Simulation summary

r2SCAN predicts that 2H-molybdenum ditelluride in P6₃/mmc, No. 194 has a theoretical widest gap near the Fermi level of 0.822 eV and a theoretical gap between filled and empty levels of 0.822 eV. In the lab, it shows a band gap of 1.04 eV (unstrained, layered flake in photodetector).
PBEsol predicts that Ga substituting for Si in sinoite (disilicon dinitride oxide) (1 of 12 replaced) has a theoretical widest gap near the Fermi level of 4.691 eV and a theoretical gap between filled and empty levels of 0.000 eV.
PBEsol predicts that Y2Sc2InN5 in R3m has a theoretical widest gap near the Fermi level of 0.557 eV and a theoretical gap between filled and empty levels of 0.557 eV.
HSE06@PBE predicts that N substituting for O (site 1 of 8) in ordered ZnIn₀.₅Al₁.₅O₄ in P1, No. 1 (1 of 16 replaced) has a theoretical widest gap near the Fermi level of 1.638 eV, a theoretical gap between filled and empty levels of 1.278 eV, a net spin moment of the cell of 1 μB and a largest spin moment on one atom of 0.219 μB.
PBEsol predicts that neutral antisite Zn on the Mg sublattice in Zn₂MgS₃ in P3m1, No. 156 (24-atom supercell) has a theoretical widest gap near the Fermi level of 2.174 eV and a theoretical gap between filled and empty levels of 2.174 eV.
PBEsol gives AgCl (silver(I) chloride) in R-3m, No. 166 (biaxially strained by +2.4% in the (111) plane) a theoretical widest gap near the Fermi level of 0.666 eV and a theoretical gap between filled and empty levels of 0.666 eV. As measured, unstrained AgCl (phase not stated) has a band gap of 3.2 eV (50 K).
HSE06@PBE gives the neutral O vacancy (site 1 of 3) in ordered Sn₀.₇₅Ge₀.₂₅O₂ in C2/m, No. 12 (36-atom supercell) a theoretical widest gap near the Fermi level of 1.811 eV and a theoretical gap between filled and empty levels of 1.811 eV.
HSE06 gives neutral antisite Ga on the P sublattice (site 2 of 6) in AlGa₄InP₆ in P1, No. 1 (24-atom supercell) a theoretical widest gap near the Fermi level of 0.866 eV, a theoretical gap between filled and empty levels of 0.000 eV, a net spin moment of the cell of 0.000 μB and a largest spin moment on one atom of 0.000 μB.
PBEsol gives a neutral Ge interstitial in SnGe₂O₆ in C2, No. 5 (36-atom supercell) a theoretical widest gap near the Fermi level of 1.657 eV and a theoretical gap between filled and empty levels of 1.657 eV.
PBE predicts that tetragonal scheelite KO₄I has a theoretical widest gap near the Fermi level of 2.698 eV.
LDA predicts that a neutral Ta interstitial in M'-type yttrium tantalate (24-atom supercell) (remark: doubtful: the moment doesn't fit the electron count, so bands are partly filled on this k-mesh) has a theoretical widest gap near the Fermi level of 2.499 eV and a theoretical gap between filled and empty levels of 0.000 eV. When YTaO4 (P2/c) is measured, the optical gap is 5.1 eV (at an unstated temperature, from absorption and luminescence, on a powder).
HSE06 gives neutral antisite Ga on the Cu sublattice in ordered CuGa₀.₅In₀.₅O₂ in P-3m1, No. 164 (32-atom supercell) a theoretical widest gap near the Fermi level of 1.063 eV and a theoretical gap between filled and empty levels of 1.063 eV.
SCAN gives neutral antisite S on the As sublattice in AsSbS₃ in C2/m, No. 12 (30-atom supercell) a theoretical widest gap near the Fermi level of 0.605 eV and a theoretical gap between filled and empty levels of 0.000 eV. Experimentally, AsSbS3 (amorphous) has an optical gap of 1.93 eV (film, 298 K, indirect allowed Tauc fit, as-prepared, optical transmission).
PBEsol gives the neutral O vacancy in ordered Mg₀.₅Zn₀.₅O in R-3m, No. 166 (28-atom supercell) a theoretical widest gap near the Fermi level of 2.453 eV and a theoretical gap between filled and empty levels of 2.453 eV. Experiment gives Mg0.5Zn0.5O (alloy) a band gap of 4.5 eV (film).
PBE0@PBE gives In3GaO6 in R3 a theoretical widest gap near the Fermi level of 3.306 eV and a theoretical gap between filled and empty levels of 3.306 eV.
HSE06 gives Sb substituting for Te (next to 3 Sc) in Sc2Ge2Te5 in P-3m1 (1 in 20) a theoretical widest gap near the Fermi level of 0.716 eV and a theoretical gap between filled and empty levels of 0.000 eV.